formula & space group & case & theory & remark & result & expt. \\
\hline
ordered W0.5Mo0.5S0.25Se1.75 & P3m1, trigonal & neutral molybdenum vacancy (V_Mo) (site 2 of 2), 36-atom cell & PBE+D3(BJ) & doubtful: the moment doesn't fit the electron count, so bands are partly filled on this k-mesh & total magnetic moment per cell 0.751 μB; maximum spin magnetic moment on a single atom 0.133 μB & - \\
Na2H & P-3m1, trigonal & neutral hydrogen self-interstitial (H_i), 27-atom cell & PBEsol+D3(BJ) & - & near-Fermi-level density of states (DOS, window half-width ≈ 0.4 eV) 0.193 states/eV per atom & - \\
ordered W0.5Mo0.5Se2 & C2/m, monoclinic & - & r2SCAN+rVV10 & - & hole effective mass (harmonic mean over directions) 0.899 m₀ & - \\
BiSbSTe2 & R3m, rhombohedral & atomically thin sheet, 2 layers & PBE+D3(BJ) & doubtful & electron affinity χ 5.45 eV & - \\
ordered Na0.75Li0.25I & R-3m, rhombohedral & (10-10) surface, 3.9 Å film & PBE & - & ionization potential 5.55 eV & - \\
Li5NCl2 & R-3m, rhombohedral & nitrogen-site silicon (Si_N), 1 in 4 & r2SCAN & doubtful & energy of substitution 3.72 eV & - \\
rutile MoO2 & P42/mnm & (100) surface, 4.7 Å film & PBE & - & WF 4.38 eV & MoO2 (P21/c): work function = 5.9 eV (photoemission spectroscopy) \\
hexagonal palladium monotelluride & - & palladium-site gold (Au_Pd), 1 in 16 & WC & - & near-Fermi-level density of states (DOS, window half-width ≈ 0.4 eV) 0.508 states/eV per atom & - \\
antifluorite dipotassium monosulfide & - & neutral potassium self-interstitial (K_i), 24-atom cell & PBEsol & doubtful & total magnetic moment per cell 0.097 μB; maximum spin magnetic moment on a single atom 0.002 μB & - \\
Cd3Zn2S5 & Cm & neutral Zn vacancy (site 2 of 2), 30-atom cell & r2SCAN+D4 & doubtful: the moment doesn't fit the electron count, so bands are partly filled on this k-mesh & total magnetic moment per cell 1.186 μB; maximum spin magnetic moment on a single atom 0.171 μB & - \\
MoTaN2 & P3m1, trigonal & neutral tantalum vacancy (V_Ta) (site 1 of 2), 32-atom cell & PBE & - & near-Fermi-level density of states (DOS, window half-width ≈ 0.4 eV) 0.417 states/eV per atom & - \\
ordered CdS0.5Te0.5 & R3m, rhombohedral & (11-20) surface, 8.9 Å film & LDA & - & surface energy σ 0.33 J/m² & - \\
Pd2LaSb2 & P4/nmm, tetragonal & (100) surface, 4.6 Å film & PBEsol & - & WF 4.30 eV & - \\
Ga2Zn2Ba & P4/nmm, tetragonal & (100) surface, 4.5 Å film & PBE & - & calculated electronic band gap 0.00 eV & - \\
GaTe (gallium monotelluride) & P-3m1, trigonal & gallium-site zinc (Zn_Ga), 1 in 18 & PBE & - & energy of substitution 0.11 eV & - \\
rock-salt columbium carbide & Fm-3m, cubic & (001) surface, 4.4 Å film & PBEsol & - & mean nearest-neighbour (NN) spacing 2.122 angstrom; slab thickness d between the centres of the outermost atoms 2.232 angstrom; shortest interatomic distance d_min 2.122 angstrom & - \\
In3NP2 & P3m1, trigonal & (11-20) surface, 7.9 Å film & r2SCAN & - & calculated electronic band gap 0.95 eV & - \\
VInC2 & R3m, rhombohedral & - & PET-OMat-S (machine-learned potential) & - & VRH shear modulus G 40.89 GPa; modulus of elasticity (Hill average) 111.3 GPa; C11 213.0 GPa; C12 118.8 GPa; C13 82.85 GPa; C33 205.6 GPa & - \\
Al2CaSi2 & P-3m1, trigonal & (11-20) surface, 4.1 Å film & PBEsol & - & ionization potential 4.40 eV & - \\
ordered Sn0.5GeSi1.5N4 & C2, monoclinic & silicon-site indium (In_Si) (site 2 of 2), 1 in 6 & r2SCAN & - & total magnetic moment per cell 1 μB; maximum spin magnetic moment on a single atom 0.397 μB & - \\
LiGaTe2 (lithium gallium ditelluride) & R3m, rhombohedral & (11-20) surface, 15.4 Å film & r2SCAN & doubtful: it includes the strain energy of another functional's geometry & surface energy σ 0.17 J/m² & - \\
GaIn2Sc3N6 & C2/m, monoclinic & - & PBE & - & lattice parameter a 10.22 angstrom; lattice parameter b 4.544 angstrom; unit cell dimension c 6.442 angstrom; crystal density 6.087 g cm⁻³; mean nearest-neighbour (NN) spacing 2.224 angstrom; lattice angle β of the conventional cell 109.0 degrees & - \\
Cu2CaSi2 & I4/mmm, tetragonal & (100) surface, 4.1 Å film & PBE & - & mean nearest-neighbour (NN) spacing 2.460 angstrom; slab thickness d between the centres of the outermost atoms 2.283 angstrom; shortest interatomic distance d_min 2.357 angstrom & - \\
ordered Mg0.5Zn0.5Cl2 & P-4m2, tetragonal & chlorine-site selenium (Se_Cl) (next to 2 Zn), 12.5% Se & r2SCAN+D3(BJ) & - & lattice parameter a 3.768 angstrom; unit cell dimension c 10.66 angstrom; average bond length at the dopant site (2 nearest neighbors) 2.397 angstrom; relative change in volume per atom 2.790 % & - \\
TiHf2GeO8 & Cm, monoclinic & neutral hafnium vacancy (V_Hf) (site 1 of 2), 36-atom cell & PBE & doubtful & total magnetic moment per cell 2 μB & - \\
ordered Zr0.5Ti0.5O2 & P2_1, monoclinic & - & r2SCANh & - & calculated electronic band gap 3.82 eV & Zr0.5Ti0.5O2 (alloy, Pbcn): band gap = 3.65 eV (diffuse reflectance at room temperature) \\
TlAuI4 & P2_1/c, monoclinic & atomically thin sheet, 2 layers & TPSS & - & calculated minimum direct energy gap 0.466 eV & - \\
Ti5ZrN6 & C2/m, monoclinic & (100) surface, 13.0 Å film & PET-OMat-S (machine-learned potential) & - & surface energy σ 1.35 J/m² & - \\
BaCaHfZrO6 & I-4 & - & PBEsol & doubtful: the cell and its end members may not have kept one structure & ΔE_mix vs. I-42m BaCaZr2O6 and I-42m BaCaHf2O6 0.155 meV atom⁻¹ & - \\
ordered Sn0.5Ge0.5Se & Pmc2_1, orthorhombic & atomically thin sheet, 3 layers & HSE06@PBE & doubtful & electron affinity χ 4.01 eV & - \\
Ga3PAs2 & Pmn21 & (100) surface, 5.9 Å film & PBEsol+D3(BJ) & doubtful: it includes the strain energy of another functional's geometry & surface energy σ 1.08 J/m² & - \\
Al2PAs & P3m1 & neutral As vacancy, 36-atom cell & PBE & - & mean radial shift ⟨Δr⟩ of the defect's first neighbours (negative if inward) -0.131 angstrom; largest displacement of a host atom 0.582 angstrom & - \\